formula, symmetry, system, theory, remark, result, experimental value
titanium trisulfide, No. 11, "Hf_Ti, 1 in 8", HSE06+D3(BJ), -, theoretical largest Eg near the Fermi energy 1.191 eV; theoretical ε(lowest unoccupied) − ε(highest occupied) 1.191 eV, undoped TiS3 (P21/m): band gap = 1.07 eV (optical absorption)
TaMo3Si2Ge6, Pm, "W substituting for Mo (next to 5 Ge and 4 Si), 1 in 6", MVS, -, DOS within ~0.4 eV of EF 0.198 states/eV per atom, -
Co₈Al (001) surface, No. 139, 7.0 Å film, PET-OMat-S (machine-learned potential), -, specific surface energy 2.50 J/m^2, -
γ′-trinickel aluminide, -, "In_Al, 25% In", DFT (PBEsol), -, lattice constant a 3.563 angstrom; average distance from the impurity site to the 12 nearest atoms 2.568 angstrom; relative variation of the volume per atom 3.753 %, -
Sc₄InGaN₆, No. 25, -, DD-r2SCANH, -, theoretical largest Eg near the Fermi energy 1.716 eV; theoretical ε(lowest unoccupied) − ε(highest occupied) 1.716 eV, -
RbBrCl₂, No. 166, "I_Br, 1 in 12", PBE0, -, theoretical largest Eg near the Fermi energy 4.176 eV; theoretical ε(lowest unoccupied) − ε(highest occupied) 4.176 eV, -
Ti₂MnIn (110) surface, No. 123, 6.4 Å film, r2SCAN meta-GGA, -, theoretical energy gap 0.00 eV, -
Ca₃Pd₂, No. 127, "neutral v_Ca (6-fold site), 30-atom cell", DFT (PBEsol), -, DOS within ~0.4 eV of EF 0.474 states/eV per atom, -
MoPd₆Al, No. 123, -, r2SCAN+rVV10, -, DOS within ~0.4 eV of EF 0.530 states/eV per atom; spin polarization near the Fermi level 39.44 %; maximum site-projected spin moment 1.014 μ_B, -
SrMg₄La₅, No. 123, "Ca_La (8-fold site), 1 in 20", HSE06 hybrid DFT, -, DOS within ~0.4 eV of EF 0.899 states/eV per atom, -
ScNi₂P₂ (100) surface, No. 139, 7.4 Å film, r2SCAN+rVV10, -, specific surface energy 1.92 J/m^2, -
MgY₂Rh, No. 123, "Cu_Mg, 1 in 8", PET-OMat-S (machine-learned potential), -, ΔE_sub 0.16 eV, -
ZrNbSb (100) surface, No. 62, 7.3 Å film, HSE06 hybrid DFT, doubtful: it includes the strain energy of another functional's geometry, specific surface energy 2.26 J/m^2, -
YCu₂O₄, No. 88, -, r2SCAN meta-GGA, -, formation energy -1.94 eV per atom, -
Cu₂HfSe₃, No. 11, "sheet, 1 layer", HSE06+D3(BJ), -, theoretical minimum direct band gap 1.190 eV; hole effective mass (harmonic mean over directions) 0.515 m₀, -
wurtzstannite copper zinc germanium sulfide, -, "I_S (site 1 of 3), 1 in 16", r2SCAN meta-GGA, -, lattice constant a 7.469 angstrom; b 6.598 angstrom; cell parameter along the c axis 6.248 angstrom; average distance from the impurity site to the 4 nearest atoms 2.702 angstrom; relative variation of the volume per atom 3.849 %, -
Mg₃Cd₂Zn₃O₈, No. 8, "N_O (site 4 of 8), 1 in 16", HSE06 hybrid DFT, -, theoretical largest Eg near the Fermi energy 1.965 eV; theoretical ε(lowest unoccupied) − ε(highest occupied) 1.965 eV; net spin magnetization integrated over the cell 1 μ_B; maximum site-projected spin moment 0.648 μ_B, -
W₃ReSSe₇, No. 6, "N_Se (site 5 of 7), 7.14% N", rVV10, -, DOS within ~0.4 eV of EF 0.227 states/eV per atom; maximum site-projected spin moment 0.000 μ_B, -
VNi₂Ga (100) surface, No. 139, 3.9 Å film, MGGAC, -, theoretical energy gap 0.00 eV, -
SrNiSi2, -, "(11-20) film, about 10 Å thick (on the ordered crystal's own axes), with Pt for the outermost Ni", HSE06 hybrid DFT, doubtful, DOS within ~0.2 eV of EF 0.294 states/eV per atom, -
Cu2SiSe4, I-42m, -, r2SCAN meta-GGA, -, theoretical energy gap 0.00 eV, -
Ba₂Au₃CuAs₄, No. 21, "Ge_As (site 3 of 3), 1 in 12", DFT (PBEsol), -, lattice constant a 6.493 angstrom; b 6.487 angstrom; cell parameter along the c axis 10.33 angstrom; average distance from the impurity site to the 5 nearest atoms 2.556 angstrom; relative variation of the volume per atom -0.015 %, -
Sb₂AsTe₂, No. 12, -, r2SCAN meta-GGA, -, DOS within ~0.4 eV of EF 0.192 states/eV per atom, -
MgZr₉In₂, No. 123, "neutral Nᵢ, 24-atom cell", r2SCAN meta-GGA, -, DOS within ~0.4 eV of EF 0.863 states/eV per atom, -
In₄GaAs₂Sb₃ (100) surface, No. 119, 8.9 Å film, DFT (PBEsol), -, specific surface energy 0.45 J/m^2, -
Zr₃Ge₂, No. 127, "neutral v_Zr (6-fold site), 30-atom cell, Zr-rich", SCAN, doubtful: it includes the strain energy of another functional's geometry, defect formation enthalpy ΔHf 3.85 eV, -
Mg₂ScNi₉, No. 166, "Ca_Mg, 1 in 6", MACE-MPA-0 (machine-learned potential), -, ΔE_sub 0.24 eV, -
ordered In₀.₇₅Al₀.₂₅Sb (100) surface, No. 12, 14.0 Å film, DFT-LDA, doubtful: it includes the strain energy of another functional's geometry, specific surface energy 0.52 J/m^2, -
Tl2ZrS3, P21/m, -, r2SCAN+rVV10, -, lattice constant a 7.896 angstrom; b 3.772 angstrom; cell parameter along the c axis 10.27 angstrom, "a = 7.916, b = 3.765, c = 10.275 Å (on the paper's own axes)"
LuAP, No. 74, "Cd_Al, 1 in 8", DFT (PBEsol), -, net spin magnetization integrated over the cell 1 μ_B; maximum site-projected spin moment 0.126 μ_B, -
rock-salt titanium carbide, No. 225, "As_Ti, 1 in 16", DFT (PBEsol), -, ΔE_sub 6.75 eV, -
ordered Cd₀.₇₅Hg₀.₂₅As₂, No. 21, -, DFT (PBEsol), -, cell volume per atom 24.8 Å3/atom, -